| formula | space group | case | measured | theory | remark | result |
|---|---|---|---|---|---|---|
| W2AlCuO8 | P2, No. 3 | - | - | PBE+U | doubtful | CBM effective mass 2.47 mₑ |
| ordered CdSe0.5Te0.5 | P-4m2, No. 115 | - | - | Stillinger-Weber (force field) | - | bulk elastic modulus 47 GPa |
| NbIr2TiO8 | Cmmm, No. 65 | at a pressure of 4 GPa | - | PBE | - | atomic volume 11 A^3/atom |
| Ta2Nb2VC5 | Imm2 | - | - | PET-OMat-S (machine-learned potential) | - | lowest Γ-point phonon frequency excluding acoustic modes (imaginary reported as negative) 90.76 cm-1 |
| La2Zr2O7 (lanthanum zirconium oxide) | Fd-3m, No. 227 | [110] axis strained uniaxially by -2% | unstrained La2Zr2O7 (Fd-3m): volume = 14.26 Å³/atom (diffraction) | PBEsol | - | atomic volume 14 A^3/atom |
| Zn2MgO3 | P6_3mc, No. 186 | - | - | PBE | doubtful: it includes the strain energy of another functional's geometry | ΔEf -1.8 eV per atom |
| PtGe (platinum monogermanide) | P6_3/mmc, No. 194 | - | PtGe (Pnma): volume = 16.08 Å³/atom (diffraction) | vdW-DF-cx | - | atomic volume 17 A^3/atom |
| Ni2PtCoSi4 | Pm, No. 6 | - | - | GFN1-xTB (tight binding) | doubtful: it relaxed to a cell whose proportions differ from the given one's by over 8%; without LO-TO splitting | highest Γ-point phonon frequency 378 cm-1 |
| NiPtCoRu | Pmmm, No. 47 | - | - | PBEsol | not the ground state | atomic volume 12 A^3/atom |
| ordered MgIn0.5Al1.5O4 | R-3m, No. 166 | -4.5% equibiaxial strain in (10-10) | - | PBEsol | - | computed minimum direct band gap 3.799 eV |
| VBi2AsO8 | I-4, No. 82 | - | - | PBEsol | - | CBM effective mass 2.30 mₑ |
| AgF | Pm-3m | -1% biaxial strain in the (001) plane | unstrained AgF (Fm-3m): band gap = 2.8 eV (4.8 K) | PBEsol | - | computed VBM–CBM gap 0.0 eV |
| tetragonal strontium titanium trioxide | I4/mcm, No. 140 | [001] axis strained uniaxially by +1% | unstrained SrTiO3 (I4/mcm): a = 5.507, c = 7.796 Å (50 K); unstrained SrTiO3 (isometric, Pm-3m): density = 5.13 g/cm³ (single crystal) | PBEsol | - | unit-cell parameter a 5.471 Å; lattice constant c 7.887 Å; density ρ 5.162 g/cm3; ⟨dNN⟩ 2.086 Å; shortest center-to-vertex distance in the O coordination polyhedron 1.946 Å; d_max from O to its first coordination shell 1.972 Å |
| ZnCdNCl | P3m1, No. 156 | - | - | PBE+D3(BJ) | - | lowest Γ-point phonon frequency excluding acoustic modes (imaginary reported as negative) 57.61 cm-1 |
| FePb2Se2Te | P3m1, No. 156 | - | - | vdW-DF-cx | - | total magnetic moment per atom 0.7 μ_B/atom |
| ScGe2SbSe5 | P3m1, No. 156 | - | - | GW (G0W0@PBE) | - | computed minimum direct band gap 0.923 eV |
| Hf2ZrBa3O9 | Cmmm, No. 65 | - | - | MACE-MPA-0+D3(BJ) (machine-learned potential) | without LO-TO splitting | highest Γ-point phonon frequency 760 cm-1 |
| PbAgLiN2 | P-4m2, No. 115 | - | - | PBEsol | - | atomic volume 15 A^3/atom |
| MgCdGaAl3O8 | R3m | - | - | MACE-MPA-0 (machine-learned potential) | without LO-TO splitting | highest Γ-point phonon frequency 763 cm-1 |
| YPdBi (yttrium palladium bismuthide) | F-43m, No. 216 | lattice parameters set to YNiBi values | unstrained YPdBi (F-43m): band gap = 0.1 eV (4.6 K, scanning tunnelling spectroscopy) | HSE06 | - | computed minimum direct band gap 1.407 eV |
| Mn2Zr2HfGe6 | Pmmn, No. 59 | - | - | PBE | - | atomic volume 17 A^3/atom |
| InFeNa2F7 | Imma, No. 74 | - | - | PBE+U | - | atomic volume 15 A^3/atom |
| RbCsSCl6 | P4_2/mmc, No. 131 | - | - | PET-MAD-S 1.6 (machine-learned potential) | - | bulk elastic modulus 13 GPa |
| La2FeAl3 | R-3m | - | - | LDA (VWN) | - | D(E) averaged from about 0.2 eV below to about 0.2 eV above EF 0.960 states/eV per atom; spin polarization around the Fermi energy -34.63 %; maximum spin magnetic moment on a single atom 2.277 μ_B |